Simulation summary

At the vdW-DF-cx level, monazite NdPO$_4$ shows a lattice constant a of 6.392 Å, a b of 6.963 Å, a c of 8.133 Å and a β of 126.26 deg. Measurements on it find b = 6.956 Å (powder X-ray diffraction, on the paper's own axes).
According to HSEsol, rock-salt TaC in Fm-3m has an elastic tensor component C$_{33}$ of 839 GPa, an elastic tensor component C$_{44}$ of 205 GPa and an elastic tensor component C$_{66}$ of 205 GPa. Experiment gives it a C44 of 190 GPa (B1, single crystal, neutron data).
At the PBEsol level, K$_2$Mg(CO$_3$)$_2$ in R$\bar{3}$m, no. 166 shows a bulk modulus of 58 GPa. As measured, it has a bulk modulus of 57 GPa (single crystal, synchrotron single-crystal XRD in a diamond-anvil cell).
According to HSEsol, rutile ZnF$_2$ has a calculated electronic band gap of 6.07 eV. Experiment gives it a band gap of 7.0 eV.
According to r2SCAN, Pr$_3$Ga$_3$Ge$_2$O$_{10}$S$_3$ in P$\bar{6}$2c, no. 190 has a formation enthalpy of -2.34 eV per atom.
According to revPBE, half-Heusler TiNiSn has a calculated smallest valence-to-conduction band separation at the same k-point of 1.19 eV.
At the LDA level, anosovite-type Ta$_3$N$_5$ shows a highest zone-centre mode frequency (LO/TO splitting included) of 949 cm^-1.
At the PBE0 level, InAs (geometry optimized at the r²SCAN+rVV10 level) shows a calculated smallest valence-to-conduction band separation at the same k-point of 0.95 eV. Experiment gives it a band gap of 0.35 eV (zincblende, 300 K).
According to B3LYP, Ba5(BO3)3F in Pnma has a formation enthalpy of -3.16 eV per atom.
According to vdW-DF-cx, CeB$_6$ in Pm$\bar{3}$m, no. 221 has an effective isotropic shear modulus μ of 121 GPa, a Young's modulus (isotropic average) of 294 GPa, a ν$_{iso}$ of 0.219, an elastic tensor component C$_{11}$ of 488 GPa, an elastic tensor component C$_{12}$ of 17.2 GPa and an elastic tensor component C$_{13}$ of 17.2 GPa. In experiments on CeB6 (Pm-3m), the C11 is 472 GPa (experiment of Nakamura et al. 1994) and the C12 is 16 GPa (experiment of Lüthi et al. 1984).
According to HSEsol, NaAsS2 in P21/c has a calculated electronic band gap of 2.06 eV. As measured, it has a band gap of 2.23 eV.
According to PBE0, ZrCl$_3$ in P6$_3$/mcm, no. 193 has a lattice constant a of 7.164 Å and a c of 6.095 Å. In experiments on it, a = 6.383, c = 6.139 Å.
At the RPBE level, type-I clathrate Ba$_4$Au$_3$Ge$_{20}$ shows a lattice constant a of 11.086 Å. Experiment gives it a = 10.797 Å (clathrate type I, 298 K).
At the r2SCAN0 level, sulvanite Cu$_3$NbSe$_4$ shows a calculated electronic band gap of 3.10 eV. In the lab, Cu3NbSe4 (P-43m) shows a band gap of 2.14 eV (powder, optical absorption).
According to vdW-DF3-opt2, NdAlGe in I4$_1$md, no. 109 has a lattice constant a of 4.238 Å and a c of 14.689 Å. In the lab, NdAlGe (I41md) shows a = 4.231, c = 14.636 Å (tetragonal LaPtSi type, 173 K, single crystal x-ray diffraction).
At the MS2 level, Ru2VSi in Fm-3m shows a lattice constant a of 5.894 Å.
At the HSE06 level, orthorhombic perovskite SrZrO$_3$ in Pnma, no. 62 (geometry: r2SCAN) shows a calculated smallest valence-to-conduction band separation at the same k-point of 5.35 eV.
At the B3LYP level, strontiofluorite (SrF$_2$) (geometry: r2SCAN) shows a calculated smallest valence-to-conduction band separation at the same k-point of 9.35 eV.
At the PBE0 level, zircon-type GdVO$_4$ shows a bulk modulus of 131 GPa. In experiments on GdVO4 (I41/amd), the bulk modulus is 114.6 GPa (powder, ultrasonic measurements).
According to revPBE+D3, rutile FeF2 in P42/mnm (remark: D3 may have made this false) has a volume of 12.5 Å³ per atom. Measurements on it find a volume of 12.16 Å³/atom (diffraction).
According to r2SCAN0, orthorhombic I has a Debye temperature of 96.3 K. When I (Cmce) is measured, the Debye temperature is 106 K (measured at about half the Debye temperature).
According to HSE06, tetragonal Mo$_2$N has a formation enthalpy of -0.25 eV per atom. Experiment gives Mo2N (I41/amd) a formation enthalpy of -81.9 kJ/mol (at 298 K, by combustion calorimetry).
According to r2SCAN, monazite-type PbCrO$_4$ has a calculated smallest valence-to-conduction band separation at the same k-point of 2.14 eV. When it is measured, the band gap is 2.3 eV.
At the r2SCAN+U level, spinel ZnFe$_2$O$_4$ in Fd$\bar{3}$m, no. 227 (remark: the highest of several; with HSE06's ε∞) shows a LO phonon frequency at Γ of 641 cm^-1.